Computed values

HfZr2Pt3 (Immm) / r²SCAN / ρ_calc: 13.83 g/cm3 / mean nearest-neighbour (NN) spacing: 2.741 Å / unit-cell edge length a: 3.615 Å / cell parameter along the b axis: 4.222 Å / c lattice constant: 14.88 Å / average nearest-neighbor distance around Pt (CN = 11): 2.971 Å
Zn4SeTe3 (R3m) / GGA-PBEsol / ρ_calc: 5.655 g/cm3 / mean nearest-neighbour (NN) spacing: 2.556 Å / unit-cell edge length a: 4.221 Å / c lattice constant: 41.29 Å / average nearest-neighbor distance around Zn (CN = 4): 2.585 Å
InNi₂Cu₂Sb (P4̄m2), 2:2 superlattice / r²SCAN / ρ_calc: 9.155 g/cm3 / mean nearest-neighbour (NN) spacing: 2.581 Å / unit-cell edge length a: 4.924 Å / c lattice constant: 7.197 Å / average nearest-neighbor distance around Cu (CN = 6): 2.484 Å / average nearest-neighbor distance around Ni (CN = 6): 2.495 Å
BaSrIn2Sn2H2 (Pc), 2 + 2 superlattice / HSE / ρ_calc: 5.589 g/cm3 / mean nearest-neighbour (NN) spacing: 2.350 Å / unit-cell edge length a: 5.347 Å / cell parameter along the b axis: 9.429 Å / c lattice constant: 8.179 Å / interaxial angle β in the conventional cell: 90.01 degrees
Pb₂Rh (Cmce) / r²SCAN / ρ_calc: 12.31 g/cm3 / mean nearest-neighbour (NN) spacing: 2.844 Å / unit-cell edge length a: 12.88 Å / cell parameter along the b axis: 6.586 Å / c lattice constant: 6.584 Å / average nearest-neighbor distance around Pb (CN = 4): 2.887 Å
SiGeO₄ (P222₁), 4:4 superlattice / HSE / ρ_calc: 2.873 g/cm3 / mean nearest-neighbour (NN) spacing: 1.663 Å / unit-cell edge length a: 5.020 Å / cell parameter along the b axis: 15.05 Å / c lattice constant: 5.039 Å / average nearest-neighbor distance around Si (CN = 4): 1.616 Å
Ti4AlGaO2 (P-6m2), 1 + 1 superlattice / r²SCAN / ρ_calc: 5.212 g/cm3 / mean nearest-neighbour (NN) spacing: 2.286 Å / unit-cell edge length a: 2.898 Å / c lattice constant: 14.02 Å / average nearest-neighbor distance around Al (CN = 12): 2.834 Å / average nearest-neighbor distance around Ga (CN = 12): 2.817 Å
GaAlTe₃ (Imm2), 1:1 superlattice / HSE / ρ_calc: 4.427 g/cm3 / mean nearest-neighbour (NN) spacing: 2.603 Å / unit-cell edge length a: 7.721 Å / cell parameter along the b axis: 7.772 Å / c lattice constant: 11.99 Å / average nearest-neighbor distance around Al (CN = 4): 2.638 Å
Cd₂Zn₂SSeTe₂ (P4̄), 2:2 superlattice / HSE / ρ_calc: 5.374 g/cm3 / mean nearest-neighbour (NN) spacing: 2.536 Å / unit-cell edge length a: 6.047 Å / c lattice constant: 12.20 Å / average nearest-neighbor distance around Zn (CN = 4): 2.559 Å / average nearest-neighbor distance around Cd (CN = 4): 2.707 Å
BiBa₂SbO₆ (Cm), 2:2 superlattice / HSE / ρ_calc: 7.363 g/cm3 / mean nearest-neighbour (NN) spacing: 2.171 Å / unit-cell edge length a: 10.38 Å / cell parameter along the b axis: 6.013 Å / c lattice constant: 10.72 Å / interaxial angle β in the conventional cell: 108.9 degrees
Y₂SeSF₂ (P2/c), 2:2 superlattice / HSE / ρ_calc: 4.444 g/cm3 / mean nearest-neighbour (NN) spacing: 2.454 Å / unit-cell edge length a: 6.782 Å / cell parameter along the b axis: 7.939 Å / c lattice constant: 9.461 Å / interaxial angle β in the conventional cell: 106.5 degrees
Al₂NiMn (P4/mmm) / GGA-PBEsol / ρ_calc: 5.713 g/cm3 / mean nearest-neighbour (NN) spacing: 2.498 Å / unit-cell edge length a: 2.780 Å / c lattice constant: 6.301 Å / average nearest-neighbor distance around Ni (CN = 12): 2.577 Å
Mo₂NbZrSiGe (Pm), 1:1 superlattice / r²SCAN / ρ_calc: 8.012 g/cm3 / mean nearest-neighbour (NN) spacing: 2.586 Å / unit-cell edge length a: 6.902 Å / cell parameter along the b axis: 3.482 Å / c lattice constant: 8.222 Å / interaxial angle β in the conventional cell: 90.01 degrees
Zn₂PtY₃ (P4/mmm) / r²SCAN / ρ_calc: 7.438 g/cm3 / mean nearest-neighbour (NN) spacing: 3.033 Å / unit-cell edge length a: 3.540 Å / c lattice constant: 10.55 Å / average nearest-neighbor distance around Pt (CN = 8): 3.016 Å
GaAu₃Ce₂La₂ (Pmm2), 1:1 superlattice / GGA-PBEsol / ρ_calc: 9.883 g/cm3 / mean nearest-neighbour (NN) spacing: 3.020 Å / unit-cell edge length a: 3.858 Å / cell parameter along the b axis: 4.633 Å / c lattice constant: 11.46 Å / average nearest-neighbor distance around La (CN = 7): 3.150 Å
ReMnNd₂Ge₂ (P4̄m2), 1:1 superlattice / GGA-PBEsol / ρ_calc: 9.409 g/cm3 / mean nearest-neighbour (NN) spacing: 2.688 Å / unit-cell edge length a: 4.034 Å / c lattice constant: 7.320 Å / average nearest-neighbor distance around Mn (CN = 4): 2.531 Å / average nearest-neighbor distance around Re (CN = 4): 2.531 Å
BiSc₃SbTe (P2/m), 1:1 superlattice / r²SCAN / ρ_calc: 6.298 g/cm3 / mean nearest-neighbour (NN) spacing: 2.939 Å / unit-cell edge length a: 7.260 Å / cell parameter along the b axis: 4.192 Å / c lattice constant: 10.28 Å / interaxial angle β in the conventional cell: 90.02 degrees
Pd2AlCu (Pmmm), 3 + 3 superlattice / r²SCAN / ρ_calc: 9.219 g/cm3 / mean nearest-neighbour (NN) spacing: 2.561 Å / unit-cell edge length a: 3.391 Å / cell parameter along the b axis: 4.038 Å / c lattice constant: 11.97 Å / average nearest-neighbor distance around Cu (CN = 8): 2.633 Å
VTaTiZrN₂ (Pmm2), 1:1 superlattice / r²SCAN / ρ_calc: 8.594 g/cm3 / mean nearest-neighbour (NN) spacing: 2.068 Å / unit-cell edge length a: 4.535 Å / cell parameter along the b axis: 4.536 Å / c lattice constant: 7.495 Å / average nearest-neighbor distance around Ti (CN = 5): 2.232 Å
PtPdYb₂Sb₂ (Pmn2₁), 2:2 superlattice / r²SCAN / ρ_calc: 10.43 g/cm3 / mean nearest-neighbour (NN) spacing: 2.837 Å / unit-cell edge length a: 4.646 Å / cell parameter along the b axis: 9.292 Å / c lattice constant: 6.575 Å / average nearest-neighbor distance around Pt (CN = 8): 2.845 Å
TaPd5 (C2/m) / r²SCAN / ρ_calc: 13.05 g/cm3 / mean nearest-neighbour (NN) spacing: 2.726 Å / unit-cell edge length a: 8.884 Å / cell parameter along the b axis: 3.845 Å / c lattice constant: 5.606 Å / interaxial angle β in the conventional cell: 108.6 degrees
Ti₂ZrHfSe₂Te₆ (Pm), 1:1 superlattice / r2SCAN+D3(BJ) / ρ_calc: 6.433 g/cm3 / mean nearest-neighbour (NN) spacing: 2.695 Å / unit-cell edge length a: 6.612 Å / cell parameter along the b axis: 3.817 Å / c lattice constant: 13.18 Å / interaxial angle β in the conventional cell: 90.05 degrees
LaRbS₂ (R3̄m) / GGA-PBEsol / ρ_calc: 4.028 g/cm3 / mean nearest-neighbour (NN) spacing: 3.001 Å / unit-cell edge length a: 4.266 Å / c lattice constant: 22.64 Å / average nearest-neighbor distance around La (CN = 6): 2.885 Å; vs observed: a = 4.296, c = 22.93 Å (293 K, diffraction)
GaAlNi₃Ta (Pmmm), 2:2 superlattice / r²SCAN / ρ_calc: 10.01 g/cm3 / mean nearest-neighbour (NN) spacing: 2.491 Å / unit-cell edge length a: 2.904 Å / cell parameter along the b axis: 9.264 Å / c lattice constant: 11.20 Å / average nearest-neighbor distance around Al (CN = 8): 2.462 Å